Crystal & Space group & System & expt. & Theory & Result \\
\hline
Hf14Sn & R-3 & - & - & a learned potential, Reuss's bound at 300 K, on a structure that the potential relaxed and DFT didn't & KR (300 K, MLIP) 105.9 GPa \\
VReBr6 & P-31m & - & - & r2SCAN+U+rVV10 & maximum local magnetic moment 2.35 μ_B; spontaneous magnetization 0.00 T; E(lowest non-FM order) − E(FM) -158 meV per magnetic atom \\
Zn3CrS4 & I222 & - & - & r2SCAN+rVV10 & density ρ 3.99 g/cm³; atomization energy per atom 3.48 eV per atom \\
PtF2 & Immm & - & - & r2SCAN+rVV10 & bulk modulus K 76 GPa \\
CsCl-type NiSi & - & - & - & DFT-PBE & magnetic moment per atom 0.00 Bohr magnetons per atom \\
β-RuP4 & - & - & - & r2SCAN+rVV10 & average sound velocity vm 5.40 km s⁻¹; maximum speed of sound in any direction 8.99 km s⁻¹; lowest elastic wave velocity along any direction 4.18 km s⁻¹; Zac (polycrystalline) 39.1 MRayl; Cahill's glass limit of the phonon thermal conductivity at 300 K 1.25 W m⁻¹ K⁻¹ \\
V2Cl5F & Fdd2 & - & - & PBE, unrelaxed & mean altermagnetic band splitting calculated with PBE 0.020 eV; largest altermagnetic band splitting calculated with PBE 0.06 eV; largest on-site moment m_max in GGA-PBE 1.50 μ_B \\
CdZn2BeTe4 & I-42m & - & - & r2SCANh & magnetic moment per atom 0.00 Bohr magnetons per atom \\
Ba2BiH & I4/mmm & - & - & r2SCAN+rVV10 & atomic volume 33.6 Å3/atom \\
ZrICl & Pnma & - & - & HSEsol & calculated smallest valence-to-conduction band separation at the same k-point 1.04 eV; calculated band-gap energy (incl. SOC) 1.02 eV; density ρ 5.05 g/cm³; formation energy with respect to competing phases 42 meV per atom \\
Y3GaC & Pm-3m & (100) facet & - & DFT (r2SCAN) & γ_surf 1.19 J/m^2 \\
MgSc2O4 & Fd-3m & - & - & DFT (r2SCAN) & density ρ 3.54 g/cm³; formation energy with respect to competing phases 45 meV per atom; atomization energy per atom 6.58 eV per atom \\
InN & P63/mmc & - & InN (P63mc): volume = 15.39 Å³/atom (diffraction) & DFT (r2SCAN) & atomic volume 12.9 Å3/atom \\
HfAuGa & F-43m & - & - & DFT (r2SCAN) & density ρ 12.26 g/cm³; atomization energy per atom 4.78 eV per atom \\
Cs3CuFeO4 & C2/c & - & - & DFT (r2SCAN) & maximum local magnetic moment 3.59 μ_B; spontaneous magnetization 0.00 T; E(lowest non-FM order) − E(FM) -1 meV per magnetic atom \\
AgPN2 & I-42d & - & - & HSEsol & calculated smallest valence-to-conduction band separation at the same k-point 4.22 eV; density ρ 6.45 g/cm³; formation energy with respect to competing phases 111 meV per atom \\
Be2PdS3 & P42/mmc & compare: mixture & - & DFT-PBEsol & V_PBEsol 15.51 Å3/atom; E_form at the PBEsol level -0.852 eV per atom \\
Na3UF8 & I4/mmm & - & - & r2SCAN+U & calculated band-gap energy 1.65 eV \\
TlAgCd2S4 & I-4 & - & - & DFT-PBEsol & calculated band-gap energy 0.00 eV \\
MoSCl & P-1 & - & - & optB88-vdW & magnetic moment per atom 0.00 Bohr magnetons per atom \\
Mg2ThBr6 & P3m1 & - & - & r2SCAN+rVV10 & ΔE for Br(s) release 2.47 eV per atom; first-step mass loss due to Br release 21.0 % \\
Ra2BaCl6 & P-3m1 & - & - & r2SCAN0 & magnetic moment per atom 0.00 Bohr magnetons per atom \\
Eu2RhPd & P21/m & - & - & DFT (r2SCAN) & density ρ 8.57 g/cm³; formation energy with respect to competing phases 52 meV per atom; atomization energy per atom 4.00 eV per atom; DOS at the Fermi level 1.29 per eV per atom \\
Sr2AuAs & Fm-3m & - & - & DFT-PBE & atomic volume 28.0 Å3/atom \\
SrGa2N2 & R-3m & - & - & DFT (r2SCAN) & magnetic moment per atom 0.00 Bohr magnetons per atom \\
Rb2MnCl6 & Fm-3m & - & volume = 26.45 Å³/atom (diffraction) & r2SCAN+U & atomic volume 27.1 Å3/atom \\
Sr3Al2Sn2 & Immm & - & - & DFT (r2SCAN) & density ρ 4.12 g/cm³; formation energy with respect to competing phases -22 meV per atom; atomization energy per atom 3.34 eV per atom; DOS at the Fermi level 0.28 per eV per atom \\
rhombohedral Fe2(SO4)3 & - & - & density = 3.1 g/cm³ (rhombohedral, 298 K) & r2SCAN+U & density ρ 3.02 g/cm³; formation energy with respect to competing phases -156 meV per atom \\
BaLaMnFeO6 & F-43m & - & - & DFT (r2SCAN) & atomic volume 11.9 Å3/atom \\
ZnMn2OF4 & Imm2 & - & - & r2SCAN+U & magnetic moment per atom 0.00 Bohr magnetons per atom \\
Mg2Cu2ZnSi & Cmcm & - & - & PET-MAD corrected by r2SCAN & latent heat of fusion per unit volume of the cold crystal 1.93 kJ/cm³ \\
PbBiO(AsO4) & C2/m & - & - & DFT (r2SCAN) & magnetic moment per atom 0.00 Bohr magnetons per atom \\